Q: What does DFT-PBEsol give for Ni$_{3}$CdN [Pm$\bar{3}$m, cubic]?
A: The formation energy is -0.1 eV/atom.

Task: estimate the DFT-PBEsol result for fluorite-type stannic oxide.
Answer: lowest optical phonon at the zone centre (negative if imaginary) 311.4 cm⁻¹

Q: What does DFT (LDA) give for Nb$_{7}$Au [Im$\bar{3}$m, cubic]?
A: The density of states within about 0.4 eV of the Fermi level is 0.868 states/eV per atom, the shear modulus (Hill average) is 75.16 GPa, the Young's modulus (Hill average) is 200.8 GPa, the elastic constant C11 is 304.2 GPa, the elastic constant C12 is 154.0 GPa and the elastic constant C44 is 75.21 GPa.

Task: estimate the SevenNet-0+D3(BJ) (machine-learned potential) result for BN [F-43m] (-4.5% biaxial strain in the (001) plane).
Answer: lowest optical phonon at the zone centre (negative if imaginary) 809.2 cm⁻¹

Q: What does DFT-PBEsol give for β-lithium antimonide (+1% [111] uniaxial strain, lateral dimensions fixed)?
A: The energy relative to the unstrained cell is 0.456 meV/atom and the uniaxial stress, positive in tension is 0.973 GPa.

Q: What does PET-MAD-S 1.6 (machine-learned potential) give for AlBNP [P3m1, trigonal]?
A: The volume is 11 Å³/atom.

Q: What does DFT-PBEsol give for TiSiC$_{2}$ [R3m, rhombohedral] (+1.5% (0001) biaxial strain)?
A: The transverse speed of sound in a polycrystal is 4.499 km/s and the elastic Debye temperature is 658.2 K.

Task: estimate the HSE06@PBE result for rock-salt SrTe [Fm-3m] (at 2 GPa).
Answer: calculated band gap 2.3 eV
Experiment gives SrTe (Fm-3m) at ambient pressure a smallest direct gap of 3.6 eV (optical spectroscopy).

Task: estimate the DFT (LDA) result for antifluorite sodium selenide.
Answer: mean electron effective mass 0.22 m_e

Task: estimate the HSE06@PBE result for rock-salt cesium chloride.
Answer: calculated band gap 6.3 eV
When CsCl (Pm-3m) is measured, the band gap is 8.3 eV.

Q: What does DFT (LDA) give for WTaCSi [P3m1]?
A: The density of states within about 0.2 eV of the Fermi level is 0.596 states/eV per atom and the mean Fermi velocity is 3.282 10⁵ m/s.

Q: What does PBE+D3(BJ) give for ordered Cd$_{0.5}$Zn$_{0.5}$S [P$\bar{4}$m2, tetragonal] (+1.2% (001) biaxial strain)?
A: The energy relative to the unstrained cell is 1.262 meV/atom and the mean in-plane stress, positive in tension is 0.689 GPa.

Q: What does AM05 give for CuAu-ordered InGaP2 [P-4m2]?
A: The hole mass (harmonic mean over directions) is 0.168 m_e.

Task: estimate the DFT-PBE result for ordered Mg$_{0.5}$Cd$_{0.5}$Te [P3m1, trigonal].
Answer: volume 35 Å³/atom

Task: estimate the DFT-PBEsol result for alpha-lithium metaaluminate (+0.8% (11$\bar{2}$0) biaxial strain).
Answer: longitudinal speed of sound in a polycrystal 9.063 km/s, transverse speed of sound in a polycrystal 5.505 km/s and elastic Debye temperature 898.9 K
In the lab, unstrained LiAlO2 (phase not stated) shows a Debye temperature of 676 K (calorimetric, low-temperature heat capacity).

Task: estimate the DFT-PBEsol result for γ-vanadium dihydride [Fm$\bar{3}$m, cubic] (-0.5% (001) biaxial strain).
Answer: volume 6 Å³/atom
When unstrained VH2 (Fm-3m) is measured, the volume is 6.49 Å³/atom (diffraction).

Task: estimate the GW (G0W0@PBE) result for cubic strontium chloride.
Answer: calculated smallest direct gap 8.039 eV
Experimentally, it has a band gap of 7.5 eV.

Q: What does PET-OMAD-S (machine-learned potential) give for hcp rhenium (+2.4% (0001) biaxial strain)?
A: The volume is 15 Å³/atom.
Experiment gives unstrained Re (P63/mmc) a volume of 14.71 Å³/atom (diffraction).

Q: What does DFT-PBEsol give for 2H-SiC [P63mc] (at 2 GPa)?
A: The volume is 10 Å³/atom.
In the lab, SiC (P63mc) at ambient pressure shows a volume of 10.34 Å³/atom (diffraction).

Task: estimate the PET-OMAD-S (machine-learned potential) result for ordered Li$_{2}$Se$_{0.75}$S$_{0.25}$ [Pm$\bar{3}$m, cubic].
Answer: shear modulus (Hill average) 25.84 GPa, Young's modulus (Hill average) 61.98 GPa, highest zone-centre vibration of the computed cell 464.5 cm⁻¹, energy of mixing from Li2S and Li2Se in the Fm-3m structure 4.368 meV/atom, Poisson's ratio (Hill average) 0.199 and longitudinal speed of sound in a polycrystal 5.084 km/s

Q: What does DFT-r2SCAN give for vacancy-ordered double perovskite Cs2SnCl6 [Fm-3m] (+1% biaxial strain in the (001) plane)?
A: The density is 3.433 g/cm³, the mean distance to the nearest neighbour is 2.732 Å, the shortest distance from Cs to its first shell of neighbours is 3.703 Å, the longest distance from Cs to its first shell of neighbours is 3.737 Å and the strain normal to the (001) plane is -0.939 %.

Q: What does PET-MAD-S 1.6 (machine-learned potential) give for ordered Sc$_{0.5}$Al$_{0.5}$N [P4/mmm, tetragonal] (uniaxial strain ∥ [110]: +1.2%)?
A: The energy relative to the unstrained cell is 1.557 meV/atom and the uniaxial stress, positive in tension is 4.041 GPa.

Task: estimate the DFT-r2SCAN result for Ti$_{2}$NbCN$_{2}$ [P3m1, trigonal].
Answer: bulk modulus 294 GPa

Task: estimate the DFT-PBEsol result for 1T-lithium titanium disulfide ((11$\bar{2}$0) biaxial strain, ε$_{∥}$ = +1.6%, ε$_{⊥}$ = 0).
Answer: mean distance to the nearest neighbour 2.482 Å, shortest distance from Li to its first shell of neighbours 2.572 Å and longest distance from Li to its first shell of neighbours 2.582 Å